r²SCAN run on ZnBaO2 [Cmcm, orthorhombic], P = 15 GPa finished: lattice parameter a = 3.362 angstrom, unit cell dimension b = 11.63 angstrom, c = 5.658 angstrom, density ρ = 7.043 g/cm^3, mean nearest-neighbor separation = 2.108 angstrom, smallest first-neighbour distance of barium = 2.646 angstrom
r²SCAN run on SnCu2Te3 [Imm2, orthorhombic], (001) biaxial strain, ε = +0.8% finished: lattice parameter a = 4.397 angstrom, unit cell dimension b = 13.09 angstrom, c = 6.024 angstrom, density ρ = 6.022 g/cm^3, mean nearest-neighbor separation = 2.616 angstrom, smallest first-neighbour distance of tellurium = 2.578 angstrom; vs expt.: SnCu2Te3 (Imm2): a = 4.274, b = 12.833 Å (powder XRD, on the paper's own axes); unstrained SnCu2Te3 (cubic, F-43m): density 6.23 g/cm³
PBEsol run on LaRa2SbO6 [R-3, rhombohedral], -1.5% uniaxial deformation along [11-20] finished: lattice parameter a = 6.148 angstrom, c = 15.11 angstrom, density ρ = 8.225 g/cm^3, mean nearest-neighbor separation = 2.221 angstrom, smallest first-neighbour distance of radium = 2.921 angstrom, largest Ra–ligand distance in the first coordination shell = 3.236 angstrom
r²SCAN run on Rh5Mg [R32, rhombohedral], P = 3 GPa finished: lattice parameter a = 4.705 angstrom, c = 12.99 angstrom, density ρ = 10.77 g/cm^3, mean nearest-neighbor separation = 2.642 angstrom, smallest first-neighbour distance of magnesium = 2.676 angstrom, largest Mg–ligand distance in the first coordination shell = 2.717 angstrom
HSE06 run on BeCN2 [I-4m2, tetragonal], P = 10 GPa finished: lattice parameter a = 2.870 angstrom, c = 8.502 angstrom, density ρ = 2.326 g/cm^3, mean nearest-neighbor separation = 1.334 angstrom, smallest first-neighbour distance of beryllium = 1.701 angstrom, largest Be–ligand distance in the first coordination shell = 1.701 angstrom
r²SCAN run on GaIn5As3Sb3 [P3m1, trigonal] finished: lattice parameter a = 4.432 angstrom, c = 21.77 angstrom, density ρ = 5.534 g/cm^3, mean nearest-neighbor separation = 2.674 angstrom
HSE06+D3 run on CaClI [C2/m, monoclinic], -3% uniaxial deformation along [001] finished: lattice parameter a = 14.31 angstrom, unit cell dimension b = 4.362 angstrom, c = 7.200 angstrom, density ρ = 3.178 g/cm^3, mean nearest-neighbor separation = 2.851 angstrom, smallest first-neighbour distance of calcium = 2.723 angstrom
r²SCAN run on Zn2NiPd3 [P4/mmm, tetragonal] finished: lattice parameter a = 3.045 angstrom, c = 8.786 angstrom, density ρ = 10.37 g/cm^3, mean nearest-neighbor separation = 2.595 angstrom, average nearest-neighbor distance around Ni (CN = 14) = 2.755 angstrom
r²SCAN run on ZnS [P3m1, trigonal], (11-20) biaxial strain, ε = -2% finished: lattice parameter a = 3.770 angstrom, c = 30.51 angstrom, density ρ = 4.233 g/cm^3, mean nearest-neighbor separation = 2.309 angstrom, smallest first-neighbour distance of sulfur = 2.308 angstrom, largest S–ligand distance in the first coordination shell = 2.325 angstrom; vs expt.: unstrained ZnS (hexagonal, P63mc): density 3980 kg/m³ (298 K)
r²SCAN+D3(BJ) run on ZrSn2S3Se3 [P3m1, trigonal], P = 2 GPa finished: lattice parameter a = 3.707 angstrom, c = 17.45 angstrom, density ρ = 5.289 g/cm^3, mean nearest-neighbor separation = 2.615 angstrom, average distance from the Sn site to its 6 nearest neighbors = 2.624 angstrom
r²SCAN+D3(BJ) run on Ga2SeS [R3m, rhombohedral], +1% uniaxial deformation along [1-100] finished: lattice parameter a = 3.694 angstrom, density ρ = 4.496 g/cm^3, mean nearest-neighbor separation = 2.392 angstrom, smallest first-neighbour distance of gallium = 2.354 angstrom, largest Ga–ligand distance in the first coordination shell = 2.439 angstrom, mean transverse normal strain = -0.230 %
r²SCAN run on Cd3ZnTe4 [R3m, rhombohedral] finished: lattice parameter a = 4.554 angstrom, c = 44.85 angstrom, density ρ = 5.648 g/cm^3, mean nearest-neighbor separation = 2.766 angstrom
r²SCAN+D3(BJ) run on GeAsSe [Pnna, orthorhombic], (001) biaxial strain, ε = +1.5% finished: lattice parameter a = 5.158 angstrom, unit cell dimension b = 10.34 angstrom, c = 11.74 angstrom, density ρ = 4.809 g/cm^3, mean nearest-neighbor separation = 2.401 angstrom, smallest first-neighbour distance of selenium = 2.364 angstrom; vs expt.: GeAsSe (Pnna): a = 5.062, b = 10.117, c = 11.687 Å (diffraction, on the paper's own axes); unstrained GeAsSe (Pnna): density 5.03 g/cm³ (X-ray density, X-ray diffraction)
HSE06 run on Sc3Al2N5 [R-3m], +2% biaxial strain in the (0001) plane finished: lattice parameter a = 3.122 angstrom, c = 36.94 angstrom, density ρ = 4.135 g/cm^3, mean nearest-neighbor separation = 2.164 angstrom, smallest first-neighbour distance of nitrogen = 2.125 angstrom, largest N–ligand distance in the first coordination shell = 2.227 angstrom
r²SCAN run on KHg2AlS4 [I222] finished: lattice parameter a = 6.452 angstrom, unit cell dimension b = 7.592 angstrom, c = 8.538 angstrom, density ρ = 4.729 g/cm^3, mean nearest-neighbor separation = 2.435 angstrom, smallest first-neighbour distance of aluminum = 2.271 angstrom
r²SCAN run on TlAgSe2 [C2/m, monoclinic] finished: lattice parameter a = 7.043 angstrom, unit cell dimension b = 4.056 angstrom, c = 6.957 angstrom, density ρ = 8.351 g/cm^3, mean nearest-neighbor separation = 2.805 angstrom, average nearest-neighbor distance around Se (CN = 6) = 2.861 angstrom
r²SCAN run on calcium ferrite-type Al2CaO4 [Pnma, orthorhombic] finished: lattice parameter a = 8.907 angstrom, unit cell dimension b = 2.867 angstrom, c = 10.31 angstrom, density ρ = 3.986 g/cm^3, mean nearest-neighbor separation = 1.972 angstrom; vs expt.: a = 8.92, b = 2.871, c = 10.316 Å (powder, X-ray diffraction, on the paper's own axes); Al2CaO4 (orthorhombic): density 2.98 g/cm³ (single crystal)
r²SCAN run on Al3ScInN5 [R3m, rhombohedral], +2.4% uniaxial deformation along [0001] finished: lattice parameter a = 3.227 angstrom, c = 41.18 angstrom, density ρ = 4.170 g/cm^3, mean nearest-neighbor separation = 1.959 angstrom, smallest first-neighbour distance of scandium = 2.039 angstrom, largest Sc–ligand distance in the first coordination shell = 2.172 angstrom
r²SCAN run on Cu2InAlO4 [P2/m] finished: lattice parameter a = 5.406 angstrom, unit cell dimension b = 3.059 angstrom, c = 5.988 angstrom, density ρ = 5.869 g/cm^3, mean nearest-neighbor separation = 1.891 angstrom, β (conventional cell) = 108.0 degrees
HSE06 run on LiO2 [P2_1/c, monoclinic] finished: lattice parameter a = 4.538 angstrom, unit cell dimension b = 4.758 angstrom, c = 6.601 angstrom, density ρ = 2.166 g/cm^3, mean nearest-neighbor separation = 1.521 angstrom, β (conventional cell) = 123.1 degrees
r²SCAN run on CdPb2S2Se [P-3m1, trigonal], P = 1 GPa finished: lattice parameter a = 4.124 angstrom, c = 10.14 angstrom, density ρ = 7.450 g/cm^3, mean nearest-neighbor separation = 2.882 angstrom, smallest first-neighbour distance of cadmium = 2.779 angstrom, largest Cd–ligand distance in the first coordination shell = 2.779 angstrom
PBEsol run on AuRh [Fddd, orthorhombic] finished: lattice parameter a = 5.545 angstrom, unit cell dimension b = 5.558 angstrom, c = 7.924 angstrom, density ρ = 16.31 g/cm^3, mean nearest-neighbor separation = 2.773 angstrom, average nearest-neighbor distance around Rh (CN = 12) = 2.784 angstrom
r²SCAN run on stannite Cu2CdSnSe4 [I-42m] finished: lattice parameter a = 5.852 angstrom, c = 11.47 angstrom, density ρ = 5.699 g/cm^3, mean nearest-neighbor separation = 2.471 angstrom, average nearest-neighbor distance around Se (CN = 4) = 2.522 angstrom; vs expt.: a = 5.832 Å (tetragonal), density 5.75 g/cm³ (tetragonal, experimental density)
r²SCAN run on MgK2H3F [Immm, orthorhombic], (001) biaxial strain, ε = +2% finished: lattice parameter a = 4.062 angstrom, unit cell dimension b = 4.140 angstrom, c = 13.27 angstrom, density ρ = 1.853 g/cm^3, mean nearest-neighbor separation = 2.224 angstrom, smallest first-neighbour distance of potassium = 2.771 angstrom
HSE06 run on ZnGaAlS2O2 [C2], -1% biaxial strain in the (001) plane finished: lattice parameter a = 6.700 angstrom, unit cell dimension b = 9.209 angstrom, c = 4.896 angstrom, density ρ = 3.740 g/cm^3, mean nearest-neighbor separation = 1.953 angstrom, smallest first-neighbour distance of aluminum = 1.771 angstrom
HSE06 run on AlIn2PSb2 [Cm, monoclinic] finished: lattice parameter a = 14.44 angstrom, unit cell dimension b = 4.387 angstrom, c = 6.192 angstrom, density ρ = 4.959 g/cm^3, mean nearest-neighbor separation = 2.541 angstrom, β (conventional cell) = 115.0 degrees
r²SCAN run on Ni5Ge [C2/m, monoclinic] finished: lattice parameter a = 7.763 angstrom, unit cell dimension b = 3.552 angstrom, c = 4.956 angstrom, density ρ = 9.325 g/cm^3, mean nearest-neighbor separation = 2.452 angstrom, β (conventional cell) = 107.4 degrees
r²SCAN run on Al3Ni2Nb [P4/mmm, tetragonal] finished: lattice parameter a = 2.863 angstrom, c = 9.760 angstrom, density ρ = 6.046 g/cm^3, mean nearest-neighbor separation = 2.534 angstrom, average nearest-neighbor distance around Ni (CN = 8) = 2.475 angstrom
PBEsol run on GaBP2 [P-4m2, tetragonal] finished: lattice parameter a = 3.472 angstrom, c = 5.132 angstrom, density ρ = 3.824 g/cm^3, mean nearest-neighbor separation = 2.103 angstrom, smallest first-neighbour distance of phosphorus = 2.041 angstrom, largest P–ligand distance in the first coordination shell = 2.290 angstrom
PBEsol run on rocksalt SnTe finished: lattice parameter a = 6.284 angstrom, density ρ = 6.592 g/cm^3, mean nearest-neighbor separation = 3.142 angstrom, smallest first-neighbour distance of tellurium = 3.142 angstrom, largest Te–ligand distance in the first coordination shell = 3.142 angstrom; vs expt.: a = 6.313 Å (diffraction), density 6.5 g/cm³
r²SCAN run on Pd2WTi3 [Cmmm, orthorhombic], P = 1.5 GPa finished: lattice parameter a = 4.413 angstrom, unit cell dimension b = 13.11 angstrom, c = 3.208 angstrom, density ρ = 9.665 g/cm^3, mean nearest-neighbor separation = 2.688 angstrom, smallest first-neighbour distance of palladium = 2.731 angstrom
r²SCAN run on MoPt2 [Immm], -0.5% uniaxial strain along [100] finished: lattice parameter a = 2.746 angstrom, unit cell dimension b = 3.965 angstrom, c = 8.306 angstrom, density ρ = 17.85 g/cm^3, mean nearest-neighbor separation = 2.725 angstrom, smallest first-neighbour distance of molybdenum = 2.746 angstrom; vs expt.: MoPt2 (Immm): a = 2.748, b = 3.915, c = 8.238 Å (diffraction, on the paper's own axes)